formula, space group, case, theory, remark, result, lab value
FeSe, P4/nmm, "sheet, 3 layers", rev-vdW-DF2, doubtful, avg. NN distance r_NN 2.300 Å; thickness between the outermost atoms 13.81 Å; average layer spacing d_avg 5.499 Å, -
ZrTiSiGe, P21/m, -, PET-MAD-S 1.6 (machine-learned potential), -, formation enthalpy -0.8 eV per atom, -
β-trisilicon tetranitride, -, "neutral vacant N site (Va_N) (site 2 of 2), supercell size: 28 atoms, chemical potential limit: N-rich", MACE-MPA-0 (machine-learned potential), -, E_form 4.6 eV, -
(010) PtPdTe4 surface, #14, 6.8 Å thick layer, LDA, -, IP 5.0 eV, -
BiSbSTe2, #160, -, PBE+D3(BJ), without LO-TO splitting, top zone-centre optical mode 203 cm-1, -
hcp La, P63/mmc, "(10-10) surface, 6.3 Å film", revPBE+D3(BJ), doubtful: it includes the strain energy of another functional's geometry, E_surf 1.1 J/m², -
LaCo2Ge, #166, -, SevenNet-0 (machine-learned potential), -, elastic tensor component C44 21.11 GPa; Hill-averaged Poisson ratio 0.338; longitudinal wave velocity of the polycrystalline aggregate 4.245 km s⁻¹; polycrystalline shear wave velocity 2.101 km s⁻¹; elastic-constant Debye temperature T_D 266.7 K, -
(110) zinc-blende indium monobismuthide surface, -, 7.3 Å thick layer, GGA-PBE, doubtful: the gap is so narrow that the bands may be crossed or inverted, theoretical energy band gap 0.1 eV, -
WSeTe, -, two-dimensional crystal, GGA-PBEsol, doubtful, electron affinity χ 3.8 eV, -
LiPt, #187, -, PW91, doubtful, mean density of states in a window of roughly ±0.4 eV centred on E_F 0.310 states/eV per atom, -
WMoSi4, -, "film, in (010) orientation,, ~8 Å slab cut parallel to {001} of the tetragonal parent structure, with Ge occupying the outermost Si sites", GGA-PBEsol, doubtful, mean density of states in a window of roughly ±0.2 eV centred on E_F 0.553 states/eV per atom, -
(11-20) InAlNSb surface, #156, 3.9 Å thick layer, GGA-PBE, -, theoretical minimum direct band gap 1.419 eV, -
TaVO5, P21/m, "(010) surface, 7.5 Å film", GGA-PBE, -, IP 6.7 eV, -
Zn3Ta2O8, C2/c, "neutral Ta-on-Zn antisite (site 1 of 2), 26-atom cell", GGA-PBE, "doubtful: the moment doesn't fit the electron count, so bands are partly filled on this k-mesh", net spin magnetisation per cell 0.610 μ_B; largest atomic spin magnetic moment 0.238 μ_B, -
MoSiC2, #115, "neutral vacant Si site (Va_Si), 32-atom host supercell", GGA-PBEsol, -, average outward relaxation of the first-neighbor shell around the defect 0.385 Å; maximum host-atom displacement 0.385 Å, -
Ir2PtPdSi4, #6, "neutral Pd interstitial (Pd_i), 32-atom host supercell", GGA-PBEsol, -, maximum host-atom displacement 0.341 Å, -
(10-10) hexagonal close-packed aluminium surface, -, 9.8 Å thick layer, WC, doubtful: it includes the strain energy of another functional's geometry, E_surf 0.9 J/m², Al (Fm-3m): mean surface energy = 1.08 J/m² (polycrystal)
(110) FeRu surface, #123, 9.1 Å thick layer, GGA-PBEsol, doubtful, mean density of states in a window of roughly ±0.2 eV centred on E_F 1.730 states/eV per atom, -
WMoTe4, #51, "two-dimensional crystal, 2 layers thick", LDA, -, theoretical minimum direct band gap 0.950 eV, -
AlCl3 (aluminum trichloride), #12, "two-dimensional crystal, 2 layers thick", r2SCAN+rVV10, -, electron affinity χ 2.2 eV, -
Be3La2As2P2, #38, -, GGA-PBE, -, cell volume per atom 23 A^3/atom, -
WS2 (tungsten(IV) sulfide), #194, "two-dimensional crystal, 2 layers thick", GLLB-SC, -, theoretical energy band gap 2.0 eV, "WS2 (P63/mmc): optical gap = 1.98 eV (nanostructure, 1 layer, room-temperature photoluminescence)"
MgCdCl2Br2, #8, -, RPBE+D3, doubtful: it includes the strain energy of another functional's geometry, formation enthalpy -1.4 eV per atom, -
BaGa2Au3, #164, -, LDA, -, formation enthalpy -0.5 eV per atom, -